DFT results

NbTaGe (space group I4/mmm) by DFT-r2SCAN → atomic volume 17 Å3/atom
monoclinic Sr2MgIn3 (space group Cm) by MACE-MPA-0 (machine-learned potential) → atomic volume 30 Å3/atom
tetragonal Au2GaAsSe4 (space group I-4) by AM05 → atomic volume 26 Å3/atom
MgMnTeO6 (space group P312), at 2 GPa by DFT (LDA) (remark: not the ground state) → atomic volume 10 Å3/atom
Ta3CoPd2Ge3 (space group Amm2) by DFT-r2SCAN → atomic volume 15 Å3/atom
tetragonal HfRhIn5 (space group P4/mmm), at a pressure of 2 GPa by MACE-MPA-0 (machine-learned potential) → atomic volume 22 Å3/atom
monoclinic Ca3Ag4In2 (space group C2/m) by PET-OMAD-S (machine-learned potential) → atomic volume 24 Å3/atom
SiCoGe (space group Pnma) by PET-OMat-S (machine-learned potential) → atomic volume 14 Å3/atom
C10H10Ru (space group Pnma) by r²SCAN+D3(BJ) → atomic volume 9 Å3/atom; vs expt.: volume = 9.71 Å³/atom (292 K, diffraction)
ZrAu4 (space group I4/m), -1% biaxial strain in the (001) plane by EAM (force field) → atomic volume 19 Å3/atom
tetragonal La2CuIrAs2O2 (space group P-4m2), -3% biaxial strain parallel to (001) by MACE-MPA-0 (machine-learned potential) → atomic volume 18 Å3/atom
tetragonal ScAg2O4 (space group I41/a), -2% biaxial strain parallel to (001) by PET-OMat-S (machine-learned potential) → atomic volume 12 Å3/atom